{"compound": "W3Re", "space_group": "Pm-3n", "method": "PBEsol", "DOS within ~0.2 eV of EF [states/eV per atom]": 0.847}
{"compound": "RuAg", "space_group": "P-6m2", "method": "PBE", "remark": "doubtful", "DOS within ~0.2 eV of EF [states/eV per atom]": 1.222, "average electron speed at the Fermi level [10⁵ m/s]": 3.537, "largest single-site spin moment (m_max) [μ_B]": 0.916}
{"compound": "PtNi3Zn4", "space_group": "R3", "method": "PBE", "computed Eg [eV]": 0.00}
{"compound": "ZrPtSi", "space_group": "Pnma", "system": "(001)-plane biaxial strain: +1.5%", "method": "PET-OMAD-S (machine-learned potential)", "energy relative to the unstrained structure [meV atom⁻¹]": 6.922, "mean in-plane stress σ∥ (positive = tensile) [GPa]": 4.487}
{"compound": "Si7C6Ge", "space_group": "Cm", "system": "at 2 GPa", "method": "PET-OMAD-S (machine-learned potential)", "volume [Å³ per atom]": 11.7}
{"compound": "InGa2AlO6", "space_group": "Cm", "method": "r2SCAN", "computed minimum direct band gap [eV]": 2.341}
{"compound": "CsInS3", "space_group": "P21/c", "method": "PET-OMat-S+D3(BJ) (machine-learned potential)", "lowest optical phonon frequency at Γ (imaginary shown as negative) [cm^-1]": 27.21}
{"compound": "CaFCl", "space_group": "P4/nmm", "experiment": "volume 17.23 Å³/atom (diffraction)", "method": "r2SCAN+D3(BJ)", "volume [Å³ per atom]": 16.8}
{"compound": "PdNiTe4", "space_group": "P2/m", "method": "PBE+D3(BJ)", "DOS within ~0.2 eV of EF [states/eV per atom]": 0.484}
{"compound": "monoclinic WO3", "space_group": "P21/c", "experiment": "band gap 2.8 eV (monoclinic)", "method": "HSE06@PBE", "computed Eg [eV]": 2.96}
{"compound": "Ti2VS4Se2", "space_group": "P3m1", "system": "-3% biaxial strain in the (0001) plane", "method": "LDA", "DOS within ~0.2 eV of EF [states/eV per atom]": 0.514, "largest single-site spin moment (m_max) [μ_B]": 0.001}
{"compound": "Na2IrO3", "space_group": "C2/m", "system": "under uniaxial strain of +1.5% in the [100] direction", "experiment": "unstrained Na2IrO3 (C2/m): ordered moment 0.22 μB (for Ir, zigzag order, neutron diffraction)", "method": "PBE", "DOS within ~0.4 eV of EF [states/eV per atom]": 0.469, "spin polarization P close to the Fermi level [%]": -41.74, "largest single-site spin moment (m_max) [μ_B]": 0.607, "energy relative to the unstrained structure [meV atom⁻¹]": 1.019, "tension-positive uniaxial stress [GPa]": 2.189}
{"compound": "TiMo5", "space_group": "P4/mmm", "method": "PBEsol", "remark": "doubtful: the k-mesh, or the interpolation on it, may be too coarse", "DOS within ~0.2 eV of EF [states/eV per atom]": 0.547}
{"compound": "Ge2VSbS5", "space_group": "P3m1", "method": "LDA", "largest single-site spin moment (m_max) [μ_B]": 1.917}
{"compound": "Ti6InAlC2", "space_group": "P4/mmm", "method": "r2SCAN", "enthalpy of formation [eV atom⁻¹]": -0.69}
{"compound": "MoP", "space_group": "P63/mmc", "system": "+3% biaxial strain parallel to (10-10), zero out-of-plane strain", "method": "PBEsol", "⟨dNN⟩ [angstrom]": 2.478, "shortest center-to-vertex distance in the Mo coordination polyhedron [angstrom]": 2.473, "d_max from Mo to its first coordination shell [angstrom]": 2.506}
{"compound": "PtGe2", "space_group": "Pnnm", "system": "strained +3% in shear between [010] and [100]", "method": "PBE", "DOS within ~0.2 eV of EF [states/eV per atom]": 0.368, "energy relative to the unstrained structure [meV atom⁻¹]": 3.953, "shear stress [GPa]": 2.265}
{"compound": "MoSSe", "system": "sheet", "method": "HSE06@PBE", "E_vac − E_VBM [eV]": 5.69}
{"compound": "W2Mo2SeS7", "space_group": "Cm", "system": "(100)-plane biaxial strain: +2%", "method": "PBE+D3(BJ)", "volume [Å³ per atom]": 18.2}
{"compound": "Mg3ZnO4", "space_group": "Pm-3m", "method": "rigid-ion Morse (force field)", "arithmetic mean of the Voigt and Reuss shear moduli [GPa]": 103.5, "E_Hill [GPa]": 258.8, "total energy with respect to the R-3m structure [meV atom⁻¹]": 1.58, "Poisson's ratio (Hill)": 0.251, "polycrystalline longitudinal sound velocity [km/s]": 8.346, "polycrystalline shear wave velocity [km/s]": 4.816}
{"compound": "CdTeMoO6", "space_group": "P-421m", "system": "+2.4% biaxial strain parallel to (001), zero out-of-plane strain", "method": "rev-vdW-DF2", "⟨dNN⟩ [angstrom]": 1.884, "shortest center-to-vertex distance in the Mo coordination polyhedron [angstrom]": 1.727, "d_max from Mo to its first coordination shell [angstrom]": 1.886}
{"compound": "In2GaAl2As5", "space_group": "R3m", "system": "-3% biaxial strain in the (11-20) plane, other dimensions held", "method": "PBEsol", "energy relative to the unstrained structure [meV atom⁻¹]": 23.24, "mean in-plane stress σ∥ (positive = tensile) [GPa]": -5.235}
{"compound": "cubic BaSnO3", "space_group": "Pm-3m", "system": "(111)-plane biaxial strain: -1%", "experiment": "unstrained BaSnO3 (perovskite, Pm-3m): band gap 3.1 eV", "method": "PBEsol", "remark": "doubtful", "computed Eg [eV]": 1.00}
{"compound": "TaW3S8", "space_group": "Pmm2", "system": "at 8 GPa", "method": "GFN1-xTB (tight binding)", "DOS within ~0.4 eV of EF [states/eV per atom]": 0.278}